Computed values

| Crystal | Space group | Theory | Cell volume per atom [Å^3/atom] | experiment |
|---|---|---|---|---|
| AgB4O6F | C2 | r2SCAN+rVV10 | 11.1 | - |
| O4 Sr1 Te1 | Pbcn | DFT-r2SCAN | 15.4 | volume 15.40 Å³/atom (295 K, diffraction) |
| strontium molybdenum oxide Sr4MoO6 | C2/c | r2SCAN+U | 15.2 | - |
| Ag1 Bi1 Cl2 S1 | Cmcm | DFT-r2SCAN | 24.3 | volume 24.02 Å³/atom (diffraction) |
| NiS2O6F2 | P-3 | r2SCAN+U+rVV10 | 12.6 | - |
| Ge2 S5 | P-1 | r2SCAN+rVV10 | 24.9 | - |
| barium tin sulfide Ba4SnS5 | I4 | r2SCAN+rVV10 | 31.3 | - |
| As1 Cr1 Se4 | C2/m | r2SCAN+rVV10 | 21.9 | - |
| Cu1 Mo2 O8 Sb1 | C2/c | DFT-r2SCAN | 12.2 | volume 12.21 Å³/atom (diffraction) |
| Ge1 P2 Se6 | R3 | r2SCAN+rVV10 | 24.8 | - |
| rubidium yttrium copper sulfide RbY2CuS4 | Cmcm | DFT-r2SCAN | 23.4 | - |
| cryolite-type Na3AlH6 | - | DFT-r2SCAN | 11.2 | volume 11.48 Å³/atom (diffraction) |